First-principles data

Compound & Symmetry & Theory & Mean atomic volume [A^3/atom] & expt. \\
\hline
lithium tetrafluoroaluminate (LiAlF4) & P21/c, monoclinic & DFT (r2SCAN) & 9.7 & - \\
RbCdAs & P4/nmm, tetragonal & HSEsol & 28.6 & - \\
SrCa2TeO6 & P21 & DFT (r2SCAN) & 13.5 & - \\
NaAlSbCl7 & Cc, monoclinic & DFT (PBE) & 34.4 & - \\
TaRhB & Pnma, orthorhombic & DFT (r2SCAN) & 12.2 & - \\
K2NaAlP2 & Ibam, orthorhombic & DFT (PBE) & 25.8 & - \\
K2NaGaH6 & Fm-3m & DFT (r2SCAN) & 13.1 & - \\
KAgPtF6 & P312, trigonal & DFT (r2SCAN) & 17.6 & - \\
Lu2Ni3 & Cmce, orthorhombic & DFT (r2SCAN) & 16.3 & - \\
GdLu5Al2C2 & P4/mmm, tetragonal & DFT (r2SCAN) & 21.5 & - \\
CsLuS2 & R-3m, rhombohedral & DFT (r2SCAN) & 27.8 & - \\
KCu2NbS4 & Pma2, orthorhombic & DFT (r2SCAN) & 25.4 & - \\
Mn4NBr5 & P-3m1, trigonal & r²SCAN+U+rVV10 & 23.3 & - \\
Sn3S13 & P21/m, monoclinic & r²SCAN+rVV10 & 24.6 & - \\
Lu2Hf5O13 & P1, triclinic & hybrid DFT (HSE06) & 11.7 & - \\
Ba4MgO5 & I4/m & r²SCAN+U & 18.8 & - \\
lithium potassium tungstate (KLiWO4) & P63, hexagonal & DFT (r2SCAN) & 17.4 & - \\
Rb2BrCl & R-3m, rhombohedral & r²SCAN+rVV10 & 37.5 & - \\
LuTiNi2H6 & Amm2, orthorhombic & DFT (r2SCAN) & 7.6 & - \\
Mn2(CO3)(SeO3) & Pc, monoclinic & r²SCAN+U & 11.6 & - \\
MnNbBr6 & R3 & r²SCAN+U+rVV10 & 29.1 & - \\
Sr2BN2(N3) & P-6m2 & DFT (r2SCAN) & 18.1 & - \\
NaBa2RhO6 & Fm-3m, cubic & DFT (PBEsol) & 13.7 & - \\
lithium molybdate (Li2MoO4) & Pmn21, orthorhombic & DFT (PBE) & 14.1 & Li2MoO4 (R-3): volume = 13.49 Å³/atom (150 K, diffraction) \\
barium calcium carbonate (BaCa(CO3)2) & R32, rhombohedral & hybrid DFT (HSE06) & 14.4 & BaCa(CO3)2 (P21): volume = 13.45 Å³/atom (diffraction) \\
PaGe3 & Pm-3m & DFT (r2SCAN) & 19.2 & - \\
TlAuS2 & Pmmm, orthorhombic & DFT (r2SCAN) & 25.7 & - \\
BaMn3O4 & Fm-3m, cubic & DFT (r2SCAN) & 13.5 & - \\
sodium hexafluorocobaltate(III) (Na3CoF6) & P21/c, monoclinic & r²SCAN+U & 12.1 & - \\
RbHgCl3 & P4/mbm, tetragonal & DFT (r2SCAN) & 28.9 & - \\
thorium silicate (ThSiO4) & I41/amd, tetragonal & DFT (PBE) & 13.7 & volume = 13.43 Å³/atom (diffraction) \\
CoGeF8 & P-43m, cubic & r²SCAN+U & 15.7 & - \\